DFT results

## YAl3C3 (space group P63/mmc), lead replacing aluminum (3-fold site), on 1 of 18 sublattice sites
DFT (PBEsol) results
computed energy gap between occupied and unoccupied states: 0.000 eV

## Cu, molybdenum on a lattice site, on 1 of 27 sublattice sites
OFR2 results
density of states N(E) averaged over approximately E_F ± 0.4 eV: 0.473 states/eV per atom
spin polarization near the Fermi level: -0.11 %
highest spin magnetic moment among all atomic sites: 1.050 μ_B

## Ni3In (space group P63/mmc), Si substituting for Ni, 1 in 18
HISS results
remark: doubtful
total spin magnetic moment of the cell: 11.01 μ_B

## β-MnO2 (space group P42/mnm)
PBEsol+DMFT results
maximum dynamically screened moment of a d shell in the paramagnetic state: 2.901 μ_B
largest instantaneous d-shell magnetic moment: 3.107 μ_B

## Zr2CrN3 (space group Immm), (010) surface, 9.0 Å film
DFT (r2SCAN) results
surface energy γ: 1.29 J m-2

## Nb2VMo (space group Fm-3m), (110) surface, 11.2 Å film
SevenNet-0 (machine-learned potential) results
surface energy γ: 2.52 J m-2

## BaCa2La3Ge3Sn3 (space group C2)
DFT (r2SCAN) results
Ca–neighbour distance averaged over the 7 closest atoms: 3.305 angstrom
Ba–neighbour distance averaged over the 7 closest atoms: 3.408 angstrom

## Cs2TlSb (space group Imm2), (100) surface, 13.8 Å film
DFT (PBEsol) results
computed E_g: 0.48 eV

## (10-11) Fe2CoNi2 surface (space group R-3m), thickness t = 6.4 Å
PET-OMat-S (machine-learned potential) results
surface energy γ: 2.41 J m-2

## delafossite AgAlO2 (space group R-3m), mercury replacing silver, on 1 of 7 sublattice sites
DFT (r2SCAN) results
computed maximum bandgap in the neighbourhood of the Fermi energy: 0.893 eV
computed energy gap between occupied and unoccupied states: 0.000 eV
experimental value: undoped AgAlO2 (3-layer polytype, R-3m): band gap 3.2 eV (powder, diffuse reflectance)

## ordered Cu2ZnSi0.5Ge0.5Se4 (space group Amm2)
hybrid DFT (HSE06) results
remark: doubtful: it includes the strain energy of another functional's geometry
formation energy referenced to the I-42m phases of Cu2ZnGeSe4 and Cu2ZnSiSe4: 0.922 meV/atom

## La6IrO12 (space group R-3), neutral lanthanum-site vacancy, calculated in a cell of 38 atoms
vdW-DF-C09 results
total spin magnetic moment of the cell: 3 μ_B
highest spin magnetic moment among all atomic sites: 0.883 μ_B

## Mg2RuFeO6 (space group R3), neutral lithium in an interstitial position, calculated in a cell of 40 atoms
AM05+U results
remark: doubtful: the moment doesn't fit the electron count, so bands are partly filled on this k-mesh
total spin magnetic moment of the cell: 25.24 μ_B
highest spin magnetic moment among all atomic sites: 4.229 μ_B

## 1T-HfTe2 (space group P-3m1), sodium replacing hafnium, on 1 of 9 sublattice sites
HISS results
density of states N(E) averaged over approximately E_F ± 0.4 eV: 0.276 states/eV per atom

## Ca3SnSe4 (space group Pm-3m)
DFT (PBEsol) results
remark: doubtful: the gap is so narrow that the bands may be inverted
direction-averaged hole mass m_h (harmonic mean): 0.024 m_e

## La2PdAu3Ge4 (space group C222)
DFT (r2SCAN) results
density of states N(E) averaged over approximately E_F ± 0.4 eV: 0.385 states/eV per atom

## (1 0 0) SrAuZnSi2 surface (space group I-4m2), thickness t = 8.5 Å
DFT (r2SCAN) results
surface energy γ: 0.96 J m-2

## chalcopyrite CuAlSe2, ruthenium replacing copper, on 1 of 8 sublattice sites
DFT (r2SCAN) results
lattice constant a: 5.618 angstrom
lattice parameter c: 11.07 angstrom
average nearest-neighbor distance at the 4-coordinate dopant site: 2.517 angstrom
change in average atomic volume: 1.037 %

## LiSrCrF6 (space group P312), neutral interstitial strontium, pure-element reservoirs, 27-atom supercell
DFT (PBEsol) results
formation enthalpy: -0.35 eV

## BaMnNiP2 (space group I-4m2)
DFT (r2SCAN) results
cell volume per atom: 18.1 Å³ per atom

## Ba2SrRu3O9 (space group R-3m)
DFT (r2SCAN) results
formation energy per atom: -2.04 eV atom⁻¹

## Al4CO4 (space group Cmc21), titanium replacing aluminum (site 2 of 3), on 1 of 24 sublattice sites
hybrid DFT (HSE06) results
lattice constant a: 5.753 angstrom
lattice parameter b: 8.602 angstrom
lattice parameter c: 9.150 angstrom
average nearest-neighbor distance at the 4-coordinate dopant site: 1.978 angstrom
change in average atomic volume: 1.530 %

## (11-20) SnZrBr6 surface (space group R-3), thickness t = 6.8 Å
DFT (r2SCAN) results
E_vac − E_CBM: 4.05 eV

## Ga6P3AsSb2 (space group P3m1)
DFT (r2SCAN) results
lattice constant a: 4.043 angstrom
lattice parameter c: 19.85 angstrom